DFT results

| Compound | Space group | Case | experiment | Theory | Remark | Result |
|---|---|---|---|---|---|---|
| YLuTa$_{2}$O$_{8}$ | P2 | -1.2% biaxial strain in the (010) plane | - | SCAN | - | average electron effective mass 1.80 m0 |
| fluorite-type NbH2 | Fm-3m | - | volume 7.92 Å³/atom (diffraction) | PBE | - | mean atomic volume 8 Å³ per atom |
| BaSrHf₂S₆ | #187 | - | - | PBE | - | E$_{f}$ -1.7 eV per atom |
| YNbO$_{4}$ | P$\bar{4}$m2 | - | - | PBEsol | doubtful | hole effective mass (harmonic mean over directions) 1.516 m0 |
| layered perovskite Sr$_{2}$MoO$_{4}$ | - | -0.8% biaxial strain in the (100) plane | - | PBEsol | - | N(E) within ~0.2 eV of E$_{F}$ 0.361 states/eV per atom; strain-induced change in total energy 1.880 meV per atom; average in-plane stress (tensile positive) -2.710 GPa |
| Sn2Ge5Si | P3m1 | - | - | GFN1-xTB (tight binding) | - | mean atomic volume 26 Å³ per atom |
| CoNiCu | P3m1 | - | - | PBEsol | - | N(E) within ~0.2 eV of E$_{F}$ 1.055 states/eV per atom; average electron speed at the Fermi level 3.005 10⁵ m/s; spin polarisation of the electronic states near the Fermi level -67.58 %; maximum spin magnetic moment on a single atom 1.565 μ_B; intraband plasma frequency ω$_{p}$ (isotropic average) 6.297 eV; Drude ħω_p (ab-plane component) 6.416 eV |
| Sr2HfCrO6 | P4/mmm | - | - | PET-OMat-S (machine-learned potential) | - | bulk elastic modulus 157 GPa |
| ordered InP$_{0.5}$As$_{0.5}$ | P$\bar{4}$m2 | +3% biaxial strain in the (001) plane, other dimensions held | - | PBE | without LO-TO splitting | highest optical phonon frequency at Γ 260 cm^-1 |
| CuAu-ordered Al$_{0.5}$Ga$_{0.5}$As | - | +0.5% uniaxial strain along [100] | - | r2SCAN | - | calculated E$_{g}$ (direct) 1.509 eV |
| cubic perovskite LaAlO$_{3}$ | - | - | - | PBE | doubtful | hole effective mass (harmonic mean over directions) 0.906 m0 |
| YTaO$_{4}$ | P$\bar{4}$m2 | - | YTaO4 (M' monoclinic, P2/c): formation enthalpy -2067 kJ/mol (powder, 298 K, oxide melt solution calorimetry with literature oxide enthalpies) | r2SCAN | - | E$_{f}$ -3.3 eV per atom |